Computed values

compound, symmetry, case, functional, volume [Å³/atom], measured
Sc2TiInO6, R3, at 2 GPa, PET-OMat-S (machine-learned potential), 11.9, -
Ga2Al5As4Bi3, "R3m, no. 160", -, optPBE-vdW, 27.8, -
Ca2Al2Te5, "P-3m1, no. 164", (0001) in-plane biaxial strain of -1.6%, rev-vdW-DF2, 32.1, -
Co2NiCuAl4, Pmm2, -, PBEsol, 11.7, -
Ta2CuCo3Ni2, Cmmm, -, r²SCAN, 12.0, -
Sn, "P4_32_12, no. 96", -, r²SCAN, 31.2, Sn (I41/amd): volume 27.05 Å³/atom (diffraction)
AgGa2PSe2, "I-4m2, no. 119", -, r²SCAN, 23.3, -
Cu3Bi, P63/mmc, -, PBEsol, 15.6, -
CrTi2HfN4, R3m, at 6 GPa, PBEsol, 9.4, -
TaSn2PtS8, "P2/m, no. 10", (001) in-plane biaxial strain of -0.5%, r2SCAN+rVV10, 21.4, -
MnPtNiGa, "F-43m, no. 216", -, PET-OMat-S (machine-learned potential), 13.7, -
Pb4Ge7C5, "Pm, no. 6", under 10 GPa pressure, PBEsol, 16.9, -